Simulation summary

The (100) surface of HfNiSi2 (Pmn21) (7.7 Å film) was studied in DFT (r2SCAN), where its electron work function equals 4.2 eV.

Au substituting for Mg (site 3 of 7) in CdMg7S6Te2 (P3m1) (14.3% Au) was studied in HSEsol (remark: doubtful), where its total spin moment ms of the cell equals 0.006 Bohr magnetons and its largest local spin magnetic moment μ_spin equals 0.001 Bohr magnetons.

Within DFT-PBEsol, Ni₆Pt (100) (#12) (15.0 Å slab) is found to have a mean density of states in a window of roughly ±0.2 eV centred on EF of 1.672 states/eV per atom, a spin polarisation in the vicinity of the Fermi level of -74.35 % and a largest local spin magnetic moment μ_spin of 0.739 Bohr magnetons.

Within DFT (r2SCAN), Ni₂HfSi₂ (100) (#139) (7.4 Å slab) (remark: doubtful: it includes the strain energy of another functional's geometry) is found to have a surface formation energy of 2.4 J/m2.

Within DFT (r2SCAN), Ag substituting for Cd (site 2 of 3) in BaCd11 (I41/amd) (1 in 22) is found to have an energy of substitution of 0.1 eV.

Within MACE-MPA-0 (machine-learned potential), CaLi₂SiO₄ (#121) is found to have a V/N of 11 Å³/atom. As measured, CaLi2SiO4 (I-42m) has a volume of 10.33 Å³/atom (diffraction).

Cd on the Sb site (CdSb) (5-fold site) in a sheet of Sb₂S₃ (dopant: Cd, 25%) was studied in DFT (LDA), where its computed max. energy gap near EF equals 0.665 eV and its computed highest occupied to lowest unoccupied eigenvalue gap equals 0.000 eV.

Within MACE-MPA-0 (machine-learned potential), Cd₃ZnMg₂O₆ (#8) is found to have a formation energy per atom of -1.7 eV per atom.

Within DFT-PBEsol, NiPtGe₂ (010) (#26) (17.9 Å slab) is found to have a surface formation energy of 1.9 J/m2.

3R-WS2 (R3m) was studied in rev-vdW-DF2, where its V/N equals 18 Å³/atom. In experiments on it, the volume is 17.74 Å³/atom (diffraction).

Within DFT (r2SCAN), a neutral Sc-on-Y antisite (ScY) (7-fold site) in Y₂Sc₄O₉ (#146) (relative to the pure elements, supercell of 60 atoms) is found to have a ΔEf of 0.3 eV.

NbZr₂N₃ (101̄0) (#164) (8.4 Å slab) was studied in DFT-PBEsol, where its computed band gap equals 0.0 eV.

Within WC, ordered Sn₀.₂Ge₀.₈S₀.₂Te₀.₈ (112̄0) (#160) (6.3 Å slab) is found to have a surface formation energy of 0.5 J/m2.

Within DFT-PBEsol, PdRuSi₂ (001) (#4) (9.4 Å slab) is found to have a computed band gap of 0.0 eV.

Within hybrid DFT (HSE06), a neutral vacant Ge site (VGe) in ordered Ge₀.₂₅Si₀.₇₅ (#31) (biaxially strained by +1.5% in the (001) plane, cell of 32 atoms) is found to have a computed highest occupied to lowest unoccupied eigenvalue gap of 0.000 eV, a total spin moment ms of the cell of 0.000 Bohr magnetons and a largest local spin magnetic moment μ_spin of 0.000 Bohr magnetons.

KSn2AsBr2 (P-6m2) was studied in DFT-PBEsol, where its a equals 4.174 Å, its c lattice constant equals 11.97 Å, its crystal density equals 4.702 g/cm3, its mean NN distance equals 3.069 Å and its smallest interatomic separation equals 2.936 Å.

RbGeBrI₂ (#8) was studied in MACE-MPA-0 (machine-learned potential), where its V/N equals 44 Å³/atom.

Within DFT (r2SCAN), Pb substituting for In in Sc3InN4 (P2/c) (1 in 4) is found to have an a of 5.599 Å, a b-axis lattice constant of 6.478 Å, a c lattice constant of 5.609 Å, an average nearest-neighbor distance at the 6-coordinate dopant site of 2.410 Å and a volumetric strain based on volume per atom of 1.807 %.

Ge₅Si (010) (#44) (18.2 Å film with H-terminated surfaces) was studied in PW91, where its electron affinity equals 3.7 eV.

IrO₂ (#136) was studied in optB88-vdW, where its mean density of states in a window of roughly ±0.4 eV centred on EF equals 0.496 states/eV per atom.

Fe₆LiSi₃Ge (#160) was studied in PET-OMat-S (machine-learned potential), where its V/N equals 12 Å³/atom.

A nanosheet of Ga₅InTe₆ (#8) (N = 2 layers) was studied in PBEsol+D3(BJ), where its VBM depth below vacuum equals 5.0 eV.

Within hybrid DFT (HSE06), a nanosheet of ordered Sn₀.₅Ge₀.₅SSe is found to have a computed band gap of 1.0 eV.

Within DFT-PBE, Sn on the Nb site (SnNb) in ordered Ta₀.₂₅Nb₀.₇₅N (#187) (sublattice concentration 1/9) (remark: doubtful: it includes the strain energy of another functional's geometry) is found to have an energy of substitution of 5.5 eV.

Sb on the Sn site (SbSn) in a sheet of Sn₂ZrS₆ (sublattice concentration 1/6) was studied in hybrid DFT (HSE06), where its electron affinity equals 5.8 eV.

Within DFT (r2SCAN), FeSb₂ (010) (#58) (12.9 Å slab) (remark: doubtful) is found to have an electron work function of 4.8 eV.

A nanosheet of ScGe₂SbSe₅ (#156) (1-layer-thick film) was studied in DFT (r2SCAN) (remark: doubtful: it includes the strain energy of another functional's geometry), where its formation energy per atom equals -0.7 eV per atom.

Within DFT (r2SCAN), the (111) surface of Cs2SnI6 (Fm-3m) (20.9 Å film) (remark: doubtful: it includes the strain energy of another functional's geometry) is found to have a surface formation energy of 0.1 J/m2.

W₃GeSi₅ (#42) was studied in MACE-MPA-0 (machine-learned potential), where its B0 equals 288 GPa.

SiGe₂N₄ (#11) was studied in DFT (r2SCAN), where its highest phonon frequency at q = 0 for the cell used in the calculation equals 991.5 cm-1.

Within DFT-PBEsol, S on the Cl site (SCl) in cubic SrCl₂ (sublattice concentration 1/16) is found to have a computed max. energy gap near EF of 4.240 eV and a computed highest occupied to lowest unoccupied eigenvalue gap of 0.000 eV. Experiment gives undoped SrCl2 (Fm-3m) a band gap of 7.5 eV.

Within DFT (r2SCAN), Cs2MnS2 (Ibam) is found to have a computed band gap of 2.3 eV.